Calculated properties

When Cu3TaS3Te (space group R3m, rhombohedral) is calculated with PBEsol, the atomic volume is 21.3 A^3/atom.
When GeCl3 (space group R-3) is calculated with MACE-MPA-0+D3(BJ) (machine-learned potential), the atomic volume is 34.4 A^3/atom.
We ran r²SCAN on SrCaHf2O6 (space group Pmn21, orthorhombic) (remark: doubtful) and found that its atomic volume is 13.1 A^3/atom.
When Cd3PCl3 (space group Pm, monoclinic) is calculated with r²SCAN+D4, the atomic volume is 28.4 A^3/atom. Measurements on Cd3PCl3 (P-3m1) find a volume of 25.71 Å³/atom (diffraction).
We ran r²SCAN on Ag7In (space group Pmmm, orthorhombic) and found that its atomic volume is 17.9 A^3/atom.
We ran r²SCAN on HfNbCrN3 (space group C2) and found that its atomic volume is 10.6 A^3/atom.
When MgMn2Rh3 (space group P4/mmm, tetragonal) is calculated with r²SCAN, the atomic volume is 14.1 A^3/atom.
When coesite (SiO2) is calculated with non-SCC DFTB (tight binding), the atomic volume is 11.0 A^3/atom. In experiments on it, the volume is 12.71 Å³/atom (diffraction).
When Zn4AlGaO7 (space group P63/mmc, hexagonal) (+3% (0001) biaxial strain) is calculated with r²SCAN, the atomic volume is 11.4 A^3/atom.
When Mo5Ru3Ni2 (space group Cm) (at 5 GPa) is calculated with PET-OMat-S (machine-learned potential), the atomic volume is 13.9 A^3/atom.
When Fe4Al (space group I4/m) is calculated with PET-OMat-S (machine-learned potential), the atomic volume is 12.0 A^3/atom.
We ran PBEsol on Cd2Be2SSe3 (space group P3m1, trigonal) and found that its atomic volume is 21.5 A^3/atom.
When Ga2GeTe4 (space group I-4m2, tetragonal) is calculated with PET-MAD-S 1.6 (machine-learned potential), the atomic volume is 27.8 A^3/atom.
We ran WC on SrCa2PbTe4 (space group P2/m, monoclinic) and found that its atomic volume is 33.1 A^3/atom.
When rock-salt InAs (space group Fm-3m, cubic) is calculated with PBEsol, the atomic volume is 22.5 A^3/atom. Experimentally, InAs (F-43m) has a volume of 27.79 Å³/atom (diffraction).
When CuFeO2 (space group C2/m, monoclinic) (+1.2% (001) biaxial strain) is calculated with MACE-MPA-0 (machine-learned potential) (remark: doubtful), the atomic volume is 12.0 A^3/atom. In the lab, unstrained CuFeO2 (R-3m) shows a volume of 11.41 Å³/atom (diffraction).
We ran PET-MAD-S 1.6 (machine-learned potential) on AgPbBi2Te4 (space group P2/m) (at 2 GPa) and found that its atomic volume is 30.9 A^3/atom.
We ran OFR2 on InNiSb (space group F-43m, cubic) and found that its atomic volume is 19.8 A^3/atom.
When NiAgCu6 (space group P2/m, monoclinic) is calculated with PBEsol, the atomic volume is 11.9 A^3/atom.
We ran PBEsol on MgCd2Sn2Se5 (space group R3m, rhombohedral) (R3m site ordering, fraction of unlike pairs = 30%) and found that its atomic volume is 23.5 A^3/atom.
We ran PBEsol on VFeCu4 (space group Cmmm, orthorhombic) (remark: doubtful) and found that its atomic volume is 11.4 A^3/atom.
When UGa2 (space group P6/mmm) is calculated with PBEsol (remark: doubtful: the cell's symmetry or starting geometry may have kept it from a lower structure), the atomic volume is 18.0 A^3/atom. Measurements on it find a volume of 20.52 Å³/atom (diffraction).
When Au6CuAl2 (space group C2/m, monoclinic) (+1.2% (001) biaxial strain) is calculated with MACE-MPA-0 (machine-learned potential), the atomic volume is 17.1 A^3/atom.
When C4MnNO5 (space group C2/c, monoclinic) is calculated with rVV10, the atomic volume is 15.0 A^3/atom.